At the DFT-PBEsol level, GaTa4Si in I422 shows a bulk modulus of 217 GPa.

According to PET-OMat-S (machine-learned potential), ordered Ba0.5Ca0.5N2 in C2 has a bulk modulus of 51 GPa.

At the DFT-PBEsol level, Ru2GeSi in Fm-3m shows a bulk modulus of 258 GPa.

According to Stillinger-Weber (force field), Hg7S3Te4 in Imm2 has a bulk modulus of 51 GPa.

According to MACE-MPA-0 (machine-learned potential), GaTiSc2C in P4/mmm has a bulk modulus of 108 GPa.

According to PET-OMAD-S (machine-learned potential), GaBaAs in P3m1 has a bulk modulus of 43 GPa.

At the PET-MAD-S 1.6 (machine-learned potential) level, Sr2ZnO2I2 in C2/m shows a bulk modulus of 35 GPa.

At the rVV10 level, ScBi3S3Te3 in Pm shows a bulk modulus of 32 GPa.

According to PET-MAD-S 1.6 (machine-learned potential), HgCu2SiSeS3 in Cm has a bulk modulus of 70 GPa.

At the PET-OMat-S (machine-learned potential) level, NiCo2Ta in P4/mmm shows a bulk modulus of 221 GPa.

According to SevenNet-l3i5 (machine-learned potential), ZnCuBa2O4 in P4/mmm has a bulk modulus of 58 GPa.

According to DFT-PBEsol, α-PbO2-type MgH2 (input cell of Pbcn symmetry) has a bulk modulus of 49 GPa. As measured, MgH2 (Pbcn) has a bulk modulus of 44 GPa (295 K).

According to DFT-PBEsol, LiAgAl2Te4 in I-4 has a bulk modulus of 38 GPa.

According to DFT-PBEsol, ScZnAsO in P4/nmm has a bulk modulus of 89 GPa.

At the SevenNet-0 (machine-learned potential) level, TiMoAgAl in Pmmm (remark: doubtful: it relaxed to a cell whose proportions differ from the given one's by over 8%) shows a bulk modulus of 128 GPa.

At the DFT-PBEsol level, CuHg2GaSeS3 in P1 shows a bulk modulus of 68 GPa.

According to DFT-HSE06, InNiZr2 in P4/mmm has a bulk modulus of 117 GPa.

At the DFT-PBEsol level, Ni2IrPtSi2 in P3m1 shows a bulk modulus of 186 GPa.

At the MACE-MPA-0 (machine-learned potential) level, ordered Hg0.25Zn0.75S0.5Se0.5 in Cmm2 shows a bulk modulus of 57 GPa.

According to rev-vdW-DF2, Sn3Si5 in R3m has a bulk modulus of 60 GPa.

According to DFT-HSE06, ordered Sr0.5Ca0.5AuAl in P-3m1 has a bulk modulus of 53 GPa.

According to MACE-MPA-0 (machine-learned potential), Nb6C3N in R3 has a bulk modulus of 268 GPa.

According to SevenNet-l3i5 (machine-learned potential), Ba3Sc4O9 in R-3m has a bulk modulus of 118 GPa.

At the PET-OMat-S (machine-learned potential) level, Ni2W in Immm shows a bulk modulus of 242 GPa.